Simulation summary

Formula  Space group  Case  Method  Remark  Result  lab value
tetragonal SrCo2C2  I4/mmm, no. 139  point defect Ni_Co, sublattice concentration 1/10  HSE  doubtful: it includes the strain energy of another functional's geometry  ΔE_sub 0.11 eV  -
InSbSeTe2  -  neutral point defect V_Te (next to 3 In) in a sheet, 35 atoms per supercell  PBEsol+D3  doubtful  E_vac − E_VBM 4.50 eV  -
monoclinic Sc2C3N6  C2/m, no. 12  neutral point defect V_Sc, 33 atoms per supercell  GGA-PBEsol  -  calculated widest band gap in the vicinity of the Fermi level 1.692 eV; calculated ε(lowest unoccupied) − ε(highest occupied) 0.000 eV  -
CuCrO2  C2/m  -  GGA-PBEsol  -  largest on-site spin moment 2.661 μB  CuCrO2 (R-3m): ordered moment 2.8 μB (single crystal, for Cr, 5 K, neutron diffraction)
MnAu2Al  P63/mmc  neutral O interstitial, 32-atom cell, from the pure elements  optB88-vdW  doubtful: it includes the strain energy of another functional's geometry  formation enthalpy -3.05 eV  -
orthorhombic Cu6Zn5Al(010) surface  Cmmm, no. 65  18.9 Å slab  HSE12s  -  work function 4.72 eV  -
cubic Yb2RuH6  Fm-3m, no. 225  neutral point defect He_i, vs. pure elements, 36 atoms/cell  PET-OMat-S+D3(BJ) (machine-learned potential)  -  formation enthalpy 1.12 eV  -
tetragonal Mn2Co(001) surface  I41/amd, no. 141  15.6 Å slab  MACE-MPA-0 (machine-learned potential)  not the ground state  surface formation energy 2.34 J m-2  -
tetragonal ordered Cd0.6Zn0.4S0.6Te0.4  I-4m2, no. 119  neutral point defect V_Zn, 30 atoms per supercell  r²SCAN  -  mean outward displacement of first-shell atoms from the defect site -0.062 Å; largest displacement of a host atom 0.268 Å  -
TaNb3W4  Pmmm  Mo substituting for W (next to 8 Nb), 25% Mo  AM05  -  density of states within about 0.4 eV of the Fermi energy 0.737 states/eV per atom  -
orthorhombic ordered ZrFe4Si0.5Ge1.5  Amm2, no. 38  -  HSE  -  magnetic moment per atom 1.60 Bohr magnetons per atom  -
monoclinic Ca5Al4  C2/m, no. 12  neutral point defect V_Ca (7-fold site), 36 atoms per supercell  HSE  -  density of states within about 0.4 eV of the Fermi energy 0.571 states/eV per atom  -
orthorhombic VIr5(100) surface  Cmmm, no. 65  3.8 Å slab  r²SCAN  -  surface formation energy 3.30 J m-2  -
Mn8Ga3Ge  Amm2  -  r²SCAN  -  spin polarization ratio near the Fermi energy -40.47 %; largest on-site spin moment 3.925 μB; mixing energy relative to Mn2Ge and Mn2Ga in the I4/mmm structure 6.695 meV per atom  -
BaSbAsO6  P312  -  GGA-PBEsol  -  single-crystal elastic constant C33 126.2 GPa; single-crystal elastic constant C44 37.05 GPa; νH 0.303; longitudinal acoustic velocity (polycrystalline average) 5.515 km/s; polycrystalline shear wave velocity 2.931 km/s; elastic Debye temperature θD 398.7 K  -
monoclinic CaSc2Zn9(100) surface  C2/m, no. 12  4.3 Å slab  r2SCAN+D3(BJ)  -  surface formation energy 1.51 J m-2  -
WCr4  I4/m  -  GGA-PBEsol  -  density of states within about 0.4 eV of the Fermi energy 0.769 states/eV per atom  -
tetragonal ordered Ga0.2Al0.8N(100) surface  I-4, no. 82  7.0 Å slab  HSE  -  average nearest-neighbor distance 1.846 Å; geometric slab thickness excluding atomic radii 6.523 Å; closest atom–atom distance 1.814 Å  -
monoclinic InAlTe3(010) surface  Cc, no. 9  6.4 Å slab  r2SCAN+D3(BJ)-ATM  -  E_vac − E_VBM 5.51 eV  -
tetragonal ordered In0.25Ga0.25Al0.5N  I-42m, no. 121  neutral point defect V_In, vs. pure elements, 40 atoms/cell  DFT-LDA  doubtful: it includes the strain energy of another functional's geometry  formation enthalpy 6.41 eV  -
monoclinic ordered Hg0.2Zn0.8S0.4Te0.6(010) surface  Cm, no. 8  4.1 Å slab  r²SCAN  -  E_vac − E_VBM 5.82 eV  -
tetragonal LaScGa6  P4/mmm, no. 123  point defect Hg_Ga (next to 8 Ga and 4 La), sublattice concentration 1/24  r2SCAN+SOC  -  density of states within about 0.4 eV of the Fermi energy 0.420 states/eV per atom  -
cubic CsRbLiCdF6  F-43m, no. 216  -  DFT-LDA  -  density of states within about 0.4 eV of the Fermi energy 0.760 states/eV per atom  -
Ta2Nb2MoSe10  R3m  neutral Ta vacancy (site 2 of 2), 45-atom cell  vdW-DF  -  density of states within about 0.4 eV of the Fermi energy 0.580 states/eV per atom  -
rhombohedral Pb3SnO6  R-3, no. 148  point defect As_Sn, sublattice concentration 1/4  PET-OMAD-S (machine-learned potential)  -  ΔE_sub 1.50 eV  -
hexagonal Fe5Si3  P63/mcm, no. 193  -  HSE  -  density of states within about 0.4 eV of the Fermi energy 0.263 states/eV per atom; spin polarization ratio near the Fermi energy -24.40 %; largest on-site spin moment 2.638 μB  ordered moment 1.55 μB (D8_8 (Mn5Si3 type), for Fe, 0 K, 6g site)
TiGeO4  P2/c  Sb substituting for Ti, 1 in 4  GGA-PBEsol  doubtful  net spin magnetisation per cell 0.219 μB; largest on-site spin moment 0.051 μB  -
CoPt3Ni2  C2/m  (100) surface, 12.9 Å film  HSE  -  magnetic moment per atom 0.95 Bohr magnetons per atom  -
orthorhombic magnesium orthogermanate  Cmc21, no. 36  -  rigid-ion Morse (force field)  -  mean atomic volume 9.6 Å^3/atom  Mg2GeO4 (Fd-3m): volume 10.01 Å³/atom (diffraction)
tetragonal TiAu4(100) surface  I4/m, no. 87  12.9 Å slab  MS-B86bl  doubtful: it includes the strain energy of another functional's geometry  surface formation energy 1.69 J m-2  -
cubic MgScZrIr  F-43m, no. 216  -  SevenNet-l3i5+D3(BJ) (machine-learned potential)  -  wavenumber of the lowest-lying optical phonon at the Brillouin zone centre (negative if imaginary) 54.77 cm-1  -
SiC2N4  Pn-3m  Li substituting for C, 1 in 16  N12  doubtful: it includes the strain energy of another functional's geometry  ΔE_sub 5.52 eV  -